Computed values

DFT (r2SCAN) gives the neutral Bi_{Mn} defect in orthorhombic BiMnS2Cl (No. 62) (supercell size: 40 atoms) (remark: not the ground state) an average nearest-neighbor outward relaxation at the defect site of 0.189 angstrom and a maximum host-atom displacement Δr_max of 0.442 angstrom. optB88-vdW predicts that a (001)-cut slab of ZnRh2La2 (~12 Å thick, indexed on the ordered crystal's axes) has a density of states within about 0.2 eV of the Fermi energy of 0.643 states/eV per atom. DFT (r2SCAN) gives the neutral Cu_{As} defect in monoclinic CuCsAs (No. 12) (supercell size: 36 atoms) a density of states within about 0.4 eV of the Fermi energy of 0.555 states/eV per atom. DFT (LDA) gives the orthorhombic AuURbSe3 (110) surface (No. 63) (4.0 Å thick) an electron affinity of 3.75 eV. PET-MAD-S 1.6 (machine-learned potential) predicts that monoclinic CuPt5 (No. 6) (remark: doubtful) has an average volume per atom of 15.0 Å3/atom. DFT (PBEsol) gives the (10-10) surface of Ir5Co (P-62m) (16.1 Å film) (remark: not the ground state) an average nearest-neighbor distance of 2.588 angstrom, an extent of the slab's atomic coordinates along the surface normal of 14.57 angstrom and a shortest interatomic distance of 2.518 angstrom. HSE12s predicts that the orthorhombic AlIn2P3 (010) surface (No. 36) (10.5 Å thick) has an electron affinity of 3.66 eV. DFT (PBEsol) gives In6AsSb5 (Amm2) a unit cell dimension a of 17.17 angstrom, a b lattice parameter of 5.957 angstrom, a c of 6.185 angstrom, a mass density of 7.206 g/cm³, an average nearest-neighbor distance of 2.918 angstrom and a shortest interatomic distance of 2.797 angstrom. rev-vdW-DF2 gives the Cd_{Sb} defect in orthorhombic Nb5Ge2Sb (No. 69) (site fraction 1/4) (remark: doubtful: it includes the strain energy of another functional's geometry) a substitution energy of 1.13 eV. HSE12 predicts that monoclinic GaSi3C3N (No. 6) has a calculated widest DOS gap near the Fermi level E_F of 3.980 eV and a calculated E_LUMO − E_HOMO of 3.980 eV. r2SCAN+SOC gives monoclinic Pt5Pd3Zr4Mg4 (No. 8) (remark: doubtful: it includes the strain energy of another functional's geometry) a formation energy per atom of -0.90 eV atom⁻¹. SOGGA gives orthorhombic Co3MoW2 (No. 25) a calculated energy gap of 0.00 eV. DFT (r2SCAN) predicts that the neutral H_{i} defect in orthorhombic UBaSi2O8 (No. 63) (supercell size: 24 atoms) (remark: doubtful: differences from other cells or methods may come from unequal k-meshes, smearings or other settings) has a largest atomic spin magnetic moment of 0.349 μ_B. optPBE-vdW predicts that tetragonal Ni12Co3Fe (No. 123) has a density of states within about 0.4 eV of the Fermi energy of 1.305 states/eV per atom, a spin polarization P close to the Fermi level of -70.80 % and a largest atomic spin magnetic moment of 2.787 μ_B. PET-OMat-S (machine-learned potential) gives the Bi_{Sn} defect in tetragonal SnIn2AgAu2 (No. 115) (site fraction 1/4) a substitution energy of 0.46 eV. HLE17 predicts that the neutral V_{H} defect in cubic RhAgCaH6 (No. 216) (supercell size: 72 atoms) has a total magnetization of the cell of 0.996 μ_B and a largest atomic spin magnetic moment of 0.346 μ_B. HISS gives Ru substituting for Pb in alpha-PbO (P4/nmm) (1 in 16) a calculated E_LUMO − E_HOMO of 1.488 eV and a total magnetization of the cell of 2 μ_B. DFT (r2SCAN) predicts that trigonal NiCo2VSi5 (No. 156) has an average volume per atom of 12.8 Å3/atom. hybrid DFT (HSE06) predicts that Sr4PSbI2 (P2/m) has an average volume per atom of 37.6 Å3/atom. PET-OMAD-S (machine-learned potential) gives tetragonal Cu2RhMg3 (No. 123) a Voigt–Reuss–Hill shear modulus of 40.87 GPa, a Young's modulus (Voigt–Reuss–Hill average) of 105.3 GPa, a single-crystal elastic constant C11 of 116.6 GPa, a single-crystal elastic constant C12 of 70.58 GPa, a single-crystal elastic constant C13 of 69.52 GPa and a single-crystal elastic constant C33 of 98.61 GPa. DFT (r2SCAN) gives orthorhombic NbVO4 (No. 60) a unit cell dimension a of 4.574 angstrom, a b lattice parameter of 11.63 angstrom and a c of 4.833 angstrom. DFT (LDA) predicts that the neutral V_{Si} defect in cubic trimanganese silicide (No. 225) (supercell size: 32 atoms) (remark: doubtful: the cells may be in different spin or electronic states, so their differences needn't come from the stated change) has a density of states within about 0.4 eV of the Fermi energy of 1.246 states/eV per atom, a spin polarization P close to the Fermi level of 23.30 %, a total magnetization of the cell of 20.43 μ_B and a largest atomic spin magnetic moment of 1.882 μ_B. DFT (LDA) predicts that the (100) surface of Co2Cu5 (Immm) (4.9 Å film) (remark: doubtful) has a density of states within about 0.2 eV of the Fermi energy of 1.139 states/eV per atom and a spin polarization P close to the Fermi level of -70.29 %. PET-MAD-S 1.6 (machine-learned potential) predicts that the Cu_{Pd} defect in cubic Zn2AgPd (No. 225) (site fraction 1/8) has a substitution energy of 1.10 eV. SevenNet-0 (machine-learned potential) predicts that the tetragonal RuW4V5 (101) surface (No. 123) (8.9 Å thick) has a surface energy γ of 3.83 J/m². DFT (LDA) predicts that a neutral Si vacancy (site 6 of 8) in Si8Ge3Sn5 (P1) (32-atom cell, from the pure elements) (remark: doubtful: it includes the strain energy of another functional's geometry) has a formation energy of 1.72 eV. hybrid DFT (HSE06) predicts that the monoclinic Pb2STe (001) surface (No. 12) (21.5 Å thick) has a calculated energy gap of 0.94 eV. rev-vdW-DF2 gives the Zr_{Hf} defect (site 2 of 2) in hexagonal SnGaHf4N2 (No. 187) (site fraction 1/16) (remark: doubtful) a density of states within about 0.4 eV of the Fermi energy of 0.359 states/eV per atom. DFT (PBEsol) gives the tetragonal Bi4Y5Se (100) surface (No. 87) (19.4 Å thick) (remark: doubtful) a density of states within about 0.2 eV of the Fermi energy of 0.313 states/eV per atom. DFT (LDA) predicts that the S_{O} defect in delafossite silver aluminium oxide (No. 166) (site fraction 1/26) has a calculated widest DOS gap near the Fermi level E_F of 1.316 eV and a calculated E_LUMO − E_HOMO of 1.316 eV. As measured, undoped AgAlO2 (3-layer polytype, R-3m) has a band gap of 3.2 eV (powder, diffuse reflectance). DFT (PBEsol) gives the (100) surface of CuAl2-type Ta2Ni (I4/mcm) (6.2 Å film) a vacuum work function of 3.77 eV. r2SCAN+D4 predicts that the (100) surface of Ca2Al3 (Fdd2) (7.6 Å film) has a calculated energy gap of 0.00 eV.